First-principles data

Au2C3S3 (P-1) was studied in PET-OMAD-S (machine-learned potential), where its lowest Γ-point phonon frequency excluding acoustic modes (imaginary reported as negative) equals 29.22 cm⁻¹. Within PBEsol, rhombohedral Mg3WO6 (R3, rhombohedral) is found to have a lowest Γ-point phonon frequency excluding acoustic modes (imaginary reported as negative) of 188.2 cm⁻¹, an average high-frequency dielectric constant of 4.145, a static refractive index n(0) averaged over directions of 2.036 and a birefringence n_∥ − n_⊥ relative to the optic axis of -0.016. Within MACE-MPA-0 (machine-learned potential), orthorhombic Rh2GaAs (Pmc21, orthorhombic) is found to have a lowest Γ-point phonon frequency excluding acoustic modes (imaginary reported as negative) of 73.90 cm⁻¹. Fe3Al2Ge (P-3m1) was studied in PBEsol, where its lowest Γ-point phonon frequency excluding acoustic modes (imaginary reported as negative) equals 182.9 cm⁻¹. Within PBEsol, monoclinic MgTa2O6 (C2/m, monoclinic) is found to have a lowest Γ-point phonon frequency excluding acoustic modes (imaginary reported as negative) of -98.79 cm⁻¹, an E_onset (α = 10 μm⁻¹) of 4.706 eV, a R(589 nm) of 14.50 %, an index of refraction at 589 nm of 2.230, an extinction coefficient k at 589 nm of 0.000 and an index of refraction at 193 nm of 2.007. In experiments on MgTa2O6 (P42/mnm), the refractive index is 2.18 (along c, direct focusing in a polarizing microscope). Within PET-OMat-S (machine-learned potential), tetragonal Mg2ScZn (I4/mmm, tetragonal) is found to have a lowest Γ-point phonon frequency excluding acoustic modes (imaginary reported as negative) of 85.79 cm⁻¹. Within PET-OMat-S (machine-learned potential), SnCdGe2As4 (P1) is found to have a lowest Γ-point phonon frequency excluding acoustic modes (imaginary reported as negative) of 24.45 cm⁻¹. Within PBEsol, Mn2Ru3Pt2Ni3 (P4/mmm) is found to have a lowest Γ-point phonon frequency excluding acoustic modes (imaginary reported as negative) of 59.80 cm⁻¹. Within MACE-MPA-0 (machine-learned potential), rhombohedral Cd3Zn2Se3Te2 (R3m, rhombohedral) is found to have a lowest Γ-point phonon frequency excluding acoustic modes (imaginary reported as negative) of -57.67 cm⁻¹. monoclinic YCoIn (C2/m, monoclinic) was studied in HSE06 (remark: doubtful: it relaxed to a cell whose proportions differ from the given one's by over 8%), where its lowest Γ-point phonon frequency excluding acoustic modes (imaginary reported as negative) equals -227.9 cm⁻¹. orthorhombic NbMoAuAl5 (Pmm2, orthorhombic) was studied in PET-OMAD-S (machine-learned potential), where its lowest Γ-point phonon frequency excluding acoustic modes (imaginary reported as negative) equals 86.15 cm⁻¹. tetragonal NiCu3Al (I4mm, tetragonal) was studied in PBEsol, where its lowest Γ-point phonon frequency excluding acoustic modes (imaginary reported as negative) equals 148.5 cm⁻¹. A free-standing 2D crystal of SnHfS2Se2 was studied in r2SCAN, where its lowest Γ-point phonon frequency excluding acoustic modes (imaginary reported as negative) equals 38.99 cm⁻¹. tetragonal Ti3VFe4 (P4/mmm, tetragonal) was studied in MACE-MPA-0 (machine-learned potential), where its lowest Γ-point phonon frequency excluding acoustic modes (imaginary reported as negative) equals 93.77 cm⁻¹. tetragonal CdZrN2 (I41/amd, tetragonal) was studied in WC, where its lowest Γ-point phonon frequency excluding acoustic modes (imaginary reported as negative) equals -29.38 cm⁻¹. Within PET-MAD-S 1.6 (machine-learned potential), trigonal Al3Ga3P2As4 (P3m1, trigonal) is found to have a lowest Γ-point phonon frequency excluding acoustic modes (imaginary reported as negative) of 41.53 cm⁻¹.